compound & space group & functional & emission energy E$_{em}$ of Mn²⁺ [eV] \\
\hline
Ca4ZnO5 & I4 & a hybrid's calculation of manganese's light (HSE06 ΔSCF on r2SCAN+U's structure, scaled to measurement) & 1.804 \\